Calculated properties

Crystal, Space group, System, Theory, Remark, Result, measured
BaCaO₆Ti₂, Amm2, "biaxial ε∥ = -3%, (010) plane", r2SCAN, -, lattice constant a 7.584 Å; lattice constant b 5.673 Å; lattice constant c 5.448 Å; density 5.230 g/cm³; mean distance to the nearest neighbour 2.022 Å; shortest distance from Ca to its first shell of neighbours 2.483 Å, -
Y4Al5Zn, Amm2, -, r2SCAN, -, lattice constant a 4.473 Å; lattice constant b 3.672 Å; lattice constant c 27.17 Å; density 4.137 g/cm³; mean distance to the nearest neighbour 2.800 Å; shortest distance from Al to its first shell of neighbours 2.536 Å, -
BCuSSe, Cc, "biaxial ε∥ = +0.8%, (100) plane", HSE06, -, lattice constant a 7.326 Å; lattice constant b 7.386 Å; lattice constant c 5.863 Å; density 4.914 g/cm³; mean distance to the nearest neighbour 2.067 Å; shortest distance from Se to its first shell of neighbours 2.080 Å, -
C3H12GaN, R3m, -, rVV10, doubtful, lattice constant a 9.069 Å; lattice constant c 6.569 Å, "a = 9.297, c = 6.665 Å (150 K, diffraction)"